[DFT-r2SCAN] orthorhombic MgZr₃Pt₂PdIn₂ (No. 38): computed band gap = 0.00 eV
[DFT-HSE06] monoclinic RuCo₂Ni₂ (No. 12), (100) surface plane, 3.6 Å film: computed band gap = 0.00 eV
[DFT-r2SCAN] tetragonal WRh₄Pt₄ (No. 139): computed band gap = 0.00 eV
[DFT-HSE06] trigonal LaZrPd₂Sb₂ (No. 164), (112̄0) surface plane, 9.1 Å film: computed band gap = 0.00 eV
[DFT-PBEsol] MoWTl2O8 (Immm): computed band gap = 0.00 eV
[DFT (LDA)] rhombohedral Ba₃SrPt₃ (No. 148): computed band gap = 0.00 eV
[rev-vdW-DF2] tetragonal Sr₂Cu (No. 139), (101) surface plane, 11.0 Å film: computed band gap = 0.00 eV
[DFT-r2SCAN] trigonal SrMg₂H₆ (No. 162), (112̄0) surface plane, 10.2 Å film (remark: doubtful: the cells may differ in a second way, such as a distortion that only some of them made, so their differences needn't come from the stated change): computed band gap = 3.35 eV
[rev-vdW-DF2] monoclinic Zr₃MoC₂N₂ (No. 8), (010) surface plane, 8.0 Å film: computed band gap = 0.00 eV
[DFT-r2SCAN] hexagonal Fe₆SiGe₂ (No. 189), (101̄0) surface plane, 11.2 Å film: computed band gap = 0.00 eV
[N12] monoclinic Pt₂Pd₂Ni₅ (No. 12), (100) surface plane, 20.8 Å film: computed band gap = 0.00 eV
[DFT-HSE06] hexagonal WCr₂ (No. 194), (101̄0) surface plane, 4.1 Å film: computed band gap = 0.00 eV
[DFT (LDA)] trigonal PdPtGe (No. 156), (112̄0) surface plane, 4.1 Å film: computed band gap = 0.00 eV
[SCAN+rVV10] orthorhombic RbTlAu₂I₄ (No. 23), (010) surface plane, 4.3 Å film: computed band gap = 3.10 eV
[DFT-HSE06] orthorhombic Fr₂Se₃ (No. 36): computed band gap = 1.74 eV
[DFT-r2SCAN] AlAs (aluminum arsenide), (110) surface plane, 16.1 Å film: computed band gap = 1.36 eV; vs experiment: bulk AlAs (F-43m): band gap = 2.16 eV (298 K)
[SCAN+rVV10] tetragonal HfZrAuAg (No. 99), (110) surface plane, 7.3 Å film: computed band gap = 0.00 eV
[rVV10] Li2OsCl6 (R-3), sheet, 2 layers: computed band gap = 0.00 eV
[HISS] Hf5S8Se2 (C2/m), sheet, 2 layers: computed band gap = 2.16 eV; vs experiment: bulk HfS1.6Se0.4 (alloy, P-3m1): band gap = 1.73 eV (300 K, optical absorption edge)
[HISS+SOC] monoclinic Ge₂SbSe₃ (No. 11): computed band gap = 0.00 eV
[PBEsol+DMFT] FeNi6 (R-3), (10-11) surface, 4.1 Å film: computed band gap = 0.00 eV
[DFT-HSE06] cubic La₂CrGa₆ (No. 225), (110) surface plane, 6.3 Å film (remark: not the ground state): computed band gap = 0.00 eV
[DFT-HSE06] hexagonal ScZrSe₃ (No. 188): computed band gap = 0.00 eV
[HSEsol] Ta2Pd3 (I4/mmm): computed band gap = 0.00 eV
[DFT-PBEsol] PuAl4 (Imma), (100) surface, 6.6 Å film (remark: not the ground state): computed band gap = 0.00 eV
[DFT-PBEsol] tetragonal UCuC₂ (No. 129): computed band gap = 0.00 eV
[optPBE-vdW] trigonal NiAuSnBi (No. 156), (112̄0) surface plane, 8.4 Å film: computed band gap = 0.00 eV
[PBEsol+DMFT] V5Sb4 (I4/m): computed band gap = 0.00 eV
[DFT-r2SCAN] tetragonal ZrPt₇Si₂ (No. 139), (100) surface plane, 4.0 Å film: computed band gap = 0.00 eV
[DFT-HSE06] CoNi3 (Imm2), (100) surface, 4.9 Å film: computed band gap = 0.00 eV
[DFT-PBEsol] monoclinic Sc₃AsTe₃ (No. 11), (010) surface plane, 3.9 Å film: computed band gap = 0.77 eV
[DFT-r2SCAN] tetragonal InS (indium monosulfide) (No. 140): computed band gap = 0.43 eV; vs experiment: InS (β, orthorhombic, Pnnm): band gap = 2.07 eV (indirect)